Simulation summary

crystal; space group; system; experiment; functional; remark; result
ordered Mg₀.₂₅Zn₀.₇₅S; P3m1; -3.6% uniaxial strain along [0001], other dimensions held; Mg0.25Zn0.75S (alloy, P63mc): band gap = 3.95 eV (film, 300 K, optical transmission); HSE06@PBE; -; calculated direct gap E_g,dir 3.691 eV
Al2PSb; R3m; +1% biaxial strain in the (0001) plane; -; AM05; -; wavenumber of the lowest-lying optical phonon at the Brillouin zone centre (negative if imaginary) 72.71 cm⁻¹
Nb₂O₁₀SbTa; Pm; -; -; optB86b-vdW; -; hole conductivity effective mass (directional harmonic mean) 1.764 m₀
CdI2-type I₂Mg; P-3m1; -0.8% biaxial strain in the (0001) plane; -; r2SCAN+D3(BJ); -; "E_strain 0.871 meV/atom; mean in-plane stress σ_∥ (positive = tensile) -0.509 GPa"
TiTaO4; I-4m2; -1% uniaxial strain along [100]; -; revPBE; -; "density of states within about 0.2 eV of the Fermi energy 0.640 states/eV per atom; spin polarization near the Fermi level 88.91 %; max. atomic spin moment m_s 0.693 μB"
BiSbSe₃; -; 2D slab, -1% biaxial strain in its plane; -; PET-MAD-S 1.6 (machine-learned potential); -; "E_strain 1.384 meV/atom; average in-plane stress (tensile positive) -0.772 N/m"
Pt8GeSi3; P2/m; +1% biaxial strain in the (001) plane, other dimensions held; -; GGA-PBEsol; -; "mean NN distance 2.467 Å; minimum first-shell distance around Si 2.444 Å; longest center-to-vertex distance in the Si coordination polyhedron 2.503 Å"
NaBiO2; C2/c; -; volume = 15.60 Å³/atom (diffraction); AM05; -; cell volume per atom 15.3 Å³ per atom
Co₄Nb₂TaTi; Amm2; -; -; revPBE; -; density of states within about 0.2 eV of the Fermi energy 0.909 states/eV per atom
O₈Si₃Zr; P-4m2; -3% biaxial strain in the (001) plane; -; GGA-PBEsol; -; cell volume per atom 19.6 Å³ per atom
Cd3ZnSe4; P3m1; +3% shear strain between [11-20] and [1-100]; -; GGA-PBEsol; -; electron effective mass m* 0.05 m₀
CdNa₂Se₄Sn; C2/m; -2.25% biaxial strain in the (010) plane, other dimensions held; -; GGA-PBEsol; -; calculated energy gap 0.22 eV
Co₃PtS₂Si; R-3m; at 15 GPa; -; GGA-PBE; -; "density of states within about 0.2 eV of the Fermi energy 0.813 states/eV per atom; spin polarization near the Fermi level 13.94 %; max. atomic spin moment m_s 0.543 μB"
In₂N₈Sc₅Y; R3m; +1.5% uniaxial strain along [11-20]; -; r²SCAN; -; cell volume per atom 12.2 Å³ per atom
cubic perovskite NbO₃Sr; -; -1% uniaxial strain along [110]; -; PET-OMAD-S (machine-learned potential); -; "E_strain 0.694 meV/atom; longitudinal stress in uniaxial tension (+) or compression (−) -1.693 GPa"
ZrTiCo2P2; P-4m2; -; -; LDA; doubtful; electron effective mass m* 1.87 m₀
Au₃CuSn₄; C2/m; +1% biaxial strain in the (001) plane; -; r²SCAN; -; "unit-cell parameter a 13.29 Å; unit cell dimension b 4.380 Å; c 7.400 Å; mass density 10.61 g/cm^3; mean NN distance 2.734 Å; minimum first-shell distance around Au 2.626 Å"
NbMoS3Se; P3m1; -; -; PBE+D3(BJ); -; "unit-cell parameter a 3.251 Å; c 12.16 Å; mass density 5.433 g/cm^3; mean NN distance 2.454 Å"
CaClF; P6₃/mmc; +1.5% uniaxial strain along [1-100], other dimensions held; -; PBE+D3; -; electron effective mass m* 0.55 m₀
HfO₈Sn₃; Cmmm; -1.5% biaxial strain in the (001) plane; -; GGA-PBE; without LO-TO splitting; highest-frequency Γ mode without LO–TO splitting 754 cm⁻¹
Ag₃IrO₅V; P1; -; -; r²SCAN; -; total magnetic moment per atom 0.04 Bohr magnetons per atom
TiPS3; R-3; -2% biaxial strain in the (0001) plane; -; LDA; -; "density of states within about 0.2 eV of the Fermi energy 0.573 states/eV per atom; max. atomic spin moment m_s 0.000 μB"
AgNi₅Sn₂; Amm2; -; -; GGA-PBE; -; density of states within about 0.2 eV of the Fermi energy 0.614 states/eV per atom
wurtzite BeTe; -; -1.2% biaxial strain in the (0001) plane; unstrained BeTe (zinc blende, F-43m): band gap = 2.8 eV (300 K, indirect, optical reflection); GGA-PBE; -; calculated energy gap 2.21 eV